DFT results

We ran EAM (force field) on Fe2Co2PdNi (P4/mmm) and found that its isotropic shear modulus μ (Hill approximation) is 50.53 GPa, its Young's modulus (Voigt–Reuss–Hill average) is 137.7 GPa, its elastic modulus C11 is 190.4 GPa, its elastic modulus C12 is 156.7 GPa, its elastic modulus C13 is 158.5 GPa and its elastic modulus C33 is 180.2 GPa.
We ran SevenNet-l3i5 (machine-learned potential) on ScAl3O6 (R3) and found that its isotropic shear modulus μ (Hill approximation) is 111.5 GPa, its Young's modulus (Voigt–Reuss–Hill average) is 284.1 GPa, its elastic modulus C11 is 386.0 GPa, its elastic modulus C12 is 162.3 GPa, its elastic modulus C13 is 112.3 GPa and its elastic modulus C33 is 345.7 GPa.
When LaYAl2O6 (P4/mmm) is calculated with DFT-r2SCAN, the isotropic shear modulus μ (Hill approximation) is 146.4 GPa, the Young's modulus (Voigt–Reuss–Hill average) is 358.3 GPa, the elastic modulus C11 is 378.3 GPa, the elastic modulus C12 is 140.3 GPa and the elastic modulus C13 is 132.3 GPa.
When BiNbO4 (bismuth niobate) (Pnna) is calculated with DFT-PBE, the isotropic shear modulus μ (Hill approximation) is 22.34 GPa, the Young's modulus (Voigt–Reuss–Hill average) is 60.80 GPa, the isotropic Poisson ratio (VRH) is 0.360, the aggregate compressional wave velocity VP is 3.829 km/s, the polycrystalline transverse sound velocity is 1.789 km/s and the elastic Debye temperature θD is 245.9 K.
When Sc3InN4 (Pm-3m) is calculated with DFT (LDA), the isotropic shear modulus μ (Hill approximation) is 148.2 GPa, the Young's modulus (Voigt–Reuss–Hill average) is 362.6 GPa, the elastic modulus C11 is 403.1 GPa, the elastic modulus C12 is 125.9 GPa and the elastic modulus C44 is 155.0 GPa.
We ran SevenNet-l3i5 (machine-learned potential) on In5ScN6 (R3) and found that its isotropic shear modulus μ (Hill approximation) is 46.30 GPa, its Young's modulus (Voigt–Reuss–Hill average) is 123.8 GPa, its elastic modulus C11 is 192.7 GPa, its elastic modulus C12 is 102.3 GPa, its elastic modulus C13 is 87.08 GPa and its elastic modulus C33 is 196.3 GPa.
When Co3PtSi4 (R3) is calculated with MACE-MPA-0 (machine-learned potential), the isotropic shear modulus μ (Hill approximation) is 78.89 GPa, the Young's modulus (Voigt–Reuss–Hill average) is 212.3 GPa, the elastic modulus C11 is 337.8 GPa, the elastic modulus C12 is 174.7 GPa, the elastic modulus C13 is 166.7 GPa and the elastic modulus C33 is 368.4 GPa.
In the lab, GaP (F-43m) shows a shear modulus of 56 GPa (polycrystal, 298 K), a Young's modulus of 140 GPa, a C11 of 140.5 GPa (quoted from Yogurtcu et al. 1981), a C12 of 62 GPa, a C44 of 71.43 GPa and a Poisson's ratio of 0.307 (zincblende). We ran PET-MAD-S 1.6 (machine-learned potential) on zinc-blende GaP (F-43m) and found that its isotropic shear modulus μ (Hill approximation) is 49.11 GPa, its Young's modulus (Voigt–Reuss–Hill average) is 121.8 GPa, its elastic modulus C11 is 122.4 GPa, its elastic modulus C12 is 55.64 GPa, its elastic modulus C44 is 63.59 GPa and its isotropic Poisson ratio (VRH) is 0.240.
We ran SevenNet-0 (machine-learned potential) on PTaO4 (Cmmm) and found that its isotropic shear modulus μ (Hill approximation) is 79.74 GPa and its Young's modulus (Voigt–Reuss–Hill average) is 218.4 GPa.
When MgCd2ZnO4 (P3m1) is calculated with SevenNet-l3i5 (machine-learned potential), the isotropic shear modulus μ (Hill approximation) is 28.44 GPa, the Young's modulus (Voigt–Reuss–Hill average) is 78.25 GPa, the elastic modulus C11 is 137.0 GPa, the elastic modulus C12 is 81.32 GPa, the elastic modulus C13 is 84.25 GPa and the elastic modulus C33 is 179.3 GPa.
We ran SevenNet-l3i5 (machine-learned potential) on ZnSc2PbO6 (P-6m2) and found that its isotropic shear modulus μ (Hill approximation) is 23.38 GPa, its Young's modulus (Voigt–Reuss–Hill average) is 66.54 GPa, its elastic modulus C11 is 177.1 GPa, its elastic modulus C12 is 167.1 GPa, its elastic modulus C13 is 101.2 GPa and its elastic modulus C33 is 205.0 GPa.
When YTlGe (Cmcm) is calculated with MACE-MPA-0 (machine-learned potential), the isotropic shear modulus μ (Hill approximation) is 17.71 GPa, the Young's modulus (Voigt–Reuss–Hill average) is 48.07 GPa, the isotropic Poisson ratio (VRH) is 0.357, the aggregate compressional wave velocity VP is 3.119 km/s, the polycrystalline transverse sound velocity is 1.472 km/s and the elastic Debye temperature θD is 169.2 K.
We ran PET-OMAD-S (machine-learned potential) on In3BP2As2 (R3m) and found that its isotropic shear modulus μ (Hill approximation) is 27.84 GPa, its Young's modulus (Voigt–Reuss–Hill average) is 73.49 GPa, its elastic modulus C11 is 99.84 GPa, its elastic modulus C12 is 48.45 GPa, its elastic modulus C13 is 43.55 GPa and its elastic modulus C33 is 147.9 GPa.
We ran PET-OMat-S (machine-learned potential) on NiCuGe2 (Pnnm) and found that its isotropic shear modulus μ (Hill approximation) is 27.80 GPa and its Young's modulus (Voigt–Reuss–Hill average) is 77.37 GPa.
We ran WC on Hg2SSe (P3m1) (remark: doubtful) and found that its isotropic shear modulus μ (Hill approximation) is 11.14 GPa, its Young's modulus (Voigt–Reuss–Hill average) is 31.32 GPa, its elastic modulus C11 is 69.98 GPa, its elastic modulus C12 is 50.87 GPa, its elastic modulus C13 is 42.97 GPa and its elastic modulus C33 is 82.98 GPa.
Experiment gives CoAl (Pm-3m) a Young's modulus of 294 GPa (B2). We ran EAM (force field) on B2 CoAl (Pm-3m) and found that its isotropic shear modulus μ (Hill approximation) is 30.33 GPa, its Young's modulus (Voigt–Reuss–Hill average) is 84.50 GPa, its elastic modulus C11 is 140.6 GPa, its elastic modulus C12 is 126.8 GPa and its elastic modulus C44 is 71.42 GPa.
When Ti2WGe6 (C222) is calculated with MACE-MPA-0 (machine-learned potential), the isotropic shear modulus μ (Hill approximation) is 98.99 GPa, the Young's modulus (Voigt–Reuss–Hill average) is 244.7 GPa, the isotropic Poisson ratio (VRH) is 0.236, the aggregate compressional wave velocity VP is 5.851 km/s, the polycrystalline transverse sound velocity is 3.440 km/s and the elastic Debye temperature θD is 452.6 K.
We ran MACE-MPA-0 (machine-learned potential) on Ge3Si3N8 (R3) and found that its isotropic shear modulus μ (Hill approximation) is 118.2 GPa, its Young's modulus (Voigt–Reuss–Hill average) is 299.7 GPa, its elastic modulus C11 is 394.8 GPa, its elastic modulus C12 is 136.5 GPa, its elastic modulus C13 is 110.7 GPa and its elastic modulus C33 is 428.6 GPa.
When Pb2HgS2Te (P3m1) is calculated with DFT-PBEsol, the isotropic shear modulus μ (Hill approximation) is 7.74 GPa, the Young's modulus (Voigt–Reuss–Hill average) is 21.26 GPa, the elastic modulus C11 is 65.71 GPa, the elastic modulus C12 is 53.03 GPa, the elastic modulus C13 is 7.73 GPa and the elastic modulus C33 is 28.45 GPa.
We ran SevenNet-0 (machine-learned potential) on Sr2TiN2Cl2 (I4/mmm) and found that its isotropic shear modulus μ (Hill approximation) is 33.77 GPa, its Young's modulus (Voigt–Reuss–Hill average) is 82.97 GPa, its elastic modulus C11 is 163.4 GPa, its elastic modulus C12 is 66.60 GPa, its elastic modulus C13 is 22.03 GPa and its elastic modulus C33 is 39.32 GPa.
We ran PET-OMAD-S (machine-learned potential) on In6GaSb7 (R3m) and found that its isotropic shear modulus μ (Hill approximation) is 21.38 GPa, its Young's modulus (Voigt–Reuss–Hill average) is 55.05 GPa, its elastic modulus C11 is 75.34 GPa, its elastic modulus C12 is 27.42 GPa, its elastic modulus C13 is 25.65 GPa and its elastic modulus C33 is 80.47 GPa.
We ran PET-MAD-S 1.6 (machine-learned potential) on Sr3V2O8 (R-3m) and found that its isotropic shear modulus μ (Hill approximation) is 39.12 GPa, its Young's modulus (Voigt–Reuss–Hill average) is 102.5 GPa, its elastic modulus C11 is 125.0 GPa, its elastic modulus C12 is 54.12 GPa, its elastic modulus C13 is 66.46 GPa and its elastic modulus C33 is 215.0 GPa.
When W3MoGeSi7 (Pm) is calculated with PET-OMat-S (machine-learned potential), the isotropic shear modulus μ (Hill approximation) is 152.4 GPa, the Young's modulus (Voigt–Reuss–Hill average) is 366.8 GPa, the isotropic Poisson ratio (VRH) is 0.203, the aggregate compressional wave velocity VP is 6.686 km/s, the polycrystalline transverse sound velocity is 4.081 km/s and the elastic Debye temperature θD is 558.6 K.
When ScInN2 (Amm2) is calculated with PET-OMat-S (machine-learned potential), the isotropic shear modulus μ (Hill approximation) is 108.1 GPa, the Young's modulus (Voigt–Reuss–Hill average) is 269.8 GPa, the isotropic Poisson ratio (VRH) is 0.247, the aggregate compressional wave velocity VP is 7.130 km/s, the polycrystalline transverse sound velocity is 4.132 km/s and the elastic Debye temperature θD is 591.3 K.